When CsF (Fm-3m) is measured, the volume is 27.11 Å³/atom (diffraction).
Task: estimate the PBE+SOC result for CsF (P63/mmc).
Answer: volume 33.3 A^3/atom

Task: estimate the PET-MAD-S 1.6 (machine-learned potential) result for CdZnSeTe (Pmm2) (+2% biaxial strain in the (001) plane).
Answer: volume 29.1 A^3/atom

Q: What does r2SCAN+D3(BJ) give for InGaSe2 (P3m1) (+0.75% biaxial strain in the (0001) plane)?
A: The cell length a is 3.909 Å, the cell parameter along the c axis is 32.98 Å, the ρ is 5.213 g/cm³, the average nearest-neighbour interatomic distance is 2.553 Å, the shortest center-to-vertex distance in the Se coordination polyhedron is 2.503 Å and the distance from Se to its farthest first-shell neighbor is 2.619 Å.

Task: estimate the PBE+U result for LiMnRhO4 (Imma, orthorhombic) (uniaxially strained by +2% along [100], zero transverse strain).
Answer: largest atomic spin magnetic moment 3.085 μ_B

Q: What does DFT-LDA give for TaNbCN (P-6m2, hexagonal) ((0001) biaxial strain, ε = +1%)?
A: The near-Fermi-level density of states (DOS, window half-width ≈ 0.2 eV) is 0.502 states/eV per atom.

Task: estimate the PET-OMat-S (machine-learned potential) result for Hf2Zr5N7 (C2/m) (-2.4% biaxial strain in the (010) plane).
Answer: E_strained − E_unstrained 20.44 meV atom⁻¹ and mean in-plane stress σ∥ (positive = tensile) -11.85 GPa

Task: estimate the DFT (PBE) result for Cd3B2Si3C2 (P-6m2, hexagonal) (remark: doubtful).
Answer: cell parameter along the c axis 13.82 Å

Q: What does DFT (PBE) give for Sr2BiTaO6 (Pmm2, orthorhombic) (remark: doubtful: it includes the strain energy of another functional's geometry)?
A: The formation energy from the elements is -2.44 eV/atom.

Q: What does DFT (PBEsol) give for Li2TaPO6 (R3, rhombohedral)?
A: The calculated Eg^dir is 4.076 eV.

Q: What does DFT (PBE) give for NaMnH3 (Pm-3m, cubic) ((111) plane strained biaxially by +1.5%, remaining dimensions unchanged) (remark: not the ground state)?
A: The calculated bandgap is 0.42 eV.

Task: estimate the DFT (PBE) result for TaNb3Co8 (P-4m2, tetragonal) ((001) biaxial strain, ε = -3%).
Answer: near-Fermi-level density of states (DOS, window half-width ≈ 0.4 eV) 1.382 states/eV per atom, E_strained − E_unstrained 27.87 meV atom⁻¹ and mean in-plane stress σ∥ (positive = tensile) -12.69 GPa

Q: What does DFT (PBE) give for CdB4Ge (Pmmm, orthorhombic)?
A: The near-Fermi-level density of states (DOS, window half-width ≈ 0.2 eV) is 0.251 states/eV per atom.

Task: estimate the DFT (PBE) result for Hf3NbC4 (Pm-3m, cubic).
Answer: ρ 11.50 g/cm³, average nearest-neighbour interatomic distance 2.303 Å, cell length a 4.605 Å and average nearest-neighbor distance at the 6-coordinate Hf site 2.303 Å

Task: estimate the HSE06@PBE result for Cs3Tl2Cl5 (P4/mmm, tetragonal).
Answer: calculated bandgap 4.59 eV

Task: estimate the DFT (PBE) result for Zn3Ge (I4/mmm, tetragonal).
Answer: near-Fermi-level density of states (DOS, window half-width ≈ 0.2 eV) 0.343 states/eV per atom and average electron speed at the Fermi level 12.44 10⁵ m/s

Task: estimate the DFT-LDA result for a sheet of HfSn2S6.
Answer: calculated bandgap 0.78 eV

Task: estimate the WC result for TaNbV2O10 (Pm, monoclinic) ((100) biaxial strain, ε = +1%).
Answer: hole effective mass mh* harmonically averaged over directions 4.000 m_0

Q: What does DFT-LDA give for Si3Ge3N8 (Pm, monoclinic) ((001) biaxial strain, ε = +0.5%)?
A: The hole effective mass mh* harmonically averaged over directions is 1.162 m_0.

Q: What does DFT (r2SCAN) give for MoAg (Cmmm, orthorhombic)?
A: The ρ is 10.47 g/cm³, the average nearest-neighbour interatomic distance is 2.642 Å, the cell length a is 3.452 Å, the unit-cell edge length b is 4.000 Å, the cell parameter along the c axis is 4.681 Å and the average nearest-neighbor distance at the 14-coordinate Mo site is 2.959 Å.

Task: estimate the DFT (PBEsol) result for Ge2CO6 (C2, monoclinic) (remark: without LO-TO splitting).
Answer: highest Γ-point phonon frequency 1043 cm-1

Task: estimate the PBE+D3(BJ) result for NbReSSe3 (P3m1).
Answer: near-Fermi-level density of states (DOS, window half-width ≈ 0.2 eV) 0.735 states/eV per atom, spin polarisation in the vicinity of the Fermi level 7.50 % and largest atomic spin magnetic moment 0.189 μ_B

Q: What does DFT (PBE) give for HgMnTe2 (Cm, monoclinic)?
A: The total magnetic moment per atom is 0.00 μ_B/atom.

Task: estimate the MACE-MPA-0 (machine-learned potential) result for LaScTa2Se8 (Cm, monoclinic).
Answer: G_VRH 15.21 GPa, aggregate Young's modulus Y (VRH) 39.80 GPa, polycrystalline Poisson's ratio ν (Hill average) 0.309, isotropic aggregate VP 3.074 km/s, transverse acoustic velocity vT in polycrystalline form 1.617 km/s and Debye temperature derived from elastic moduli 177.2 K

Task: estimate the DFT-LDA result for In3V3N8 (P-6, hexagonal) (remark: doubtful: it includes the strain energy of another functional's geometry).
Answer: formation energy from the elements -0.42 eV/atom

Q: What does DFT (PBEsol) give for InCu3O2 (R-3m, rhombohedral) ((0001) plane strained biaxially by +3.6%, remaining dimensions unchanged) (remark: doubtful)?
A: The near-Fermi-level density of states (DOS, window half-width ≈ 0.2 eV) is 0.040 states/eV per atom.

Q: What does DFT (PBE) give for CoNiSi (F-43m, cubic)?
A: The volume is 12.9 A^3/atom.

Task: estimate the DFT (PBEsol) result for Hf2ZrTiO8 (C222, orthorhombic) ((001) plane strained biaxially by +4.5%, remaining dimensions unchanged) (remark: doubtful).
Answer: hole effective mass mh* harmonically averaged over directions 1.924 m_0

Q: What does DFT-LDA give for Li2PCl5 (I4/m, tetragonal)?
A: The ρ is 2.408 g/cm³, the average nearest-neighbour interatomic distance is 2.317 Å, the cell length a is 7.775 Å, the cell parameter along the c axis is 5.066 Å and the average nearest-neighbor distance at the 6-coordinate P site is 2.420 Å.

As measured, unstrained MoN (P63mc) has a volume of 10.01 Å³/atom (diffraction).
Q: What does SevenNet-l3i5 (machine-learned potential) give for MoN (P63/mmc, hexagonal) ((0001) biaxial strain, ε = +0.8%)?
A: The volume is 10.3 A^3/atom.

Task: estimate the DFT-LDA result for Ge2SSe (R-3m, rhombohedral) (remark: without LO-TO splitting).
Answer: highest Γ-point phonon frequency 204 cm-1

Task: estimate the WC result for MgCd3Sn2O6 (P3m1).
Answer: volume 16.5 A^3/atom

Task: estimate the DFT (PBE) result for RbCdGeAs2 (P-1, triclinic).
Answer: distance from Cd to its farthest first-shell neighbor 3.259 Å